First-principles data

Ru3Ge2 (space group P-6m2) by r2SCAN => atomic volume 15.5 Å3/atom
FeNiB2 (space group Pmn21, No. 31), -2.4% isotropic strain within the (001) plane by PET-MAD-S 1.6 (machine-learned potential) => atomic volume 7.5 Å3/atom
wurtzite MgO (space group P63mc) by GW (G₀W₀@PBE) => calculated direct band gap 5.673 eV [lab value: MgO (Fm-3m): band gap 7.8 eV (direct)]
In3As2Sb (space group P3m1) by PET-MAD-S 1.6 (machine-learned potential) => formation energy -0.31 eV/atom
CsRb5Au2Ge8 (space group Pmm2, No. 25), -2.4% isotropic strain within the (001) plane by SevenNet-l3i5+D3(BJ) (machine-learned potential) => atomic volume 31.4 Å3/atom
CaMnSe2 (space group I41/amd, No. 141) by HSE06 => calculated energy band gap 2.57 eV
CdI2-type HfSe2, -1.6% isotropic strain within the (0001) plane by PBE+D3(BJ) => lowest zone-center optical phonon frequency (negative if imaginary) 91.76 cm⁻¹
BeSO4 (space group I-4) by r2SCAN => Voigt–Reuss–Hill shear modulus 36.68 GPa, Young's modulus (Voigt–Reuss–Hill average) 82.26 GPa, elastic stiffness coefficient c11 88.54 GPa, elastic stiffness coefficient c12 -22.07 GPa, elastic stiffness coefficient c13 29.56 GPa
BaO (space group P4/nmm), on the lattice of PbO by rev-vdW-DF2 (remark: doubtful) => mh* (harmonic average over directions) 1.523 m0
VSe2 (space group P-3m1, No. 164) by LDA (VWN) (remark: not the ground state) => total magnetic moment per atom 0.00 μ_B/atom
CsCl-type RuAl by RPBE => atomic volume 13.8 Å3/atom [lab value: volume 13.39 Å³/atom (diffraction)]
BaCaRuO4 (space group I4mm) by PBEsol => formation energy -2.13 eV/atom
CdSnZn2O4 (space group Imm2, No. 44) by PBE+D3(BJ) => formation energy -1.02 eV/atom
Li2TaNbO6 (space group R3, No. 146) by PBEsol => formation energy -2.71 eV/atom
TiSi2O6 (space group C222, No. 21) by PW91 => formation energy -2.77 eV/atom
GeSc2Se2Te2 (space group I-4m2, No. 119), -0.8% isotropic strain within the (001) plane by SevenNet-l3i5 (machine-learned potential) => atomic volume 26.3 Å3/atom
double perovskite Sr2AlSbO6, pressure: 5 GPa by rSCAN => calculated energy band gap 2.81 eV
Ga3Al3AsP5 (space group P1), at 2 GPa by PBE => CBM effective mass 0.42 m0
Ti3Ta3Al2C4 (space group P3m1, No. 156), -0.5% isotropic strain within the (10-10) plane by MACE-MPA-0 (machine-learned potential) => strain energy per atom 0.852 meV per atom, mean in-plane normal stress in the tension-positive convention -2.148 GPa
cubic Laves phase Au2Pb by PBE => calculated density 14.93 g cm⁻³, mean nearest-neighbour distance 3.035 Å, a 8.117 Å, average distance from the Pb site to its 16 nearest neighbors 3.402 Å [lab value: a = 7.94 Å (MgCu2 type)]
Mo (space group Im-3m) by PBEsol => a 3.132 Å, calculated density 10.38 g cm⁻³, mean nearest-neighbour distance 2.712 Å, d_min(Mo–any atom) 2.712 Å [lab value: a = 3.147 Å (bcc, high-purity compact metal), density 10.2 g/cm³ (bc cubic, 293 K)]
ScSbTe3, atomically thin sheet by PBEsol => a 4.170 Å, mean nearest-neighbour distance 2.914 Å, thickness between the outermost atoms 7.063 Å
tetragonal PbTiO3 (space group P4mm, No. 99), (110) in-plane biaxial strain of -3.6%, no out-of-plane cell relaxation by r2SCAN => calculated direct band gap 2.913 eV
NaLiTa2O6 (space group R3, No. 146) by optB88-vdW (remark: doubtful) => CBM effective mass 0.84 m0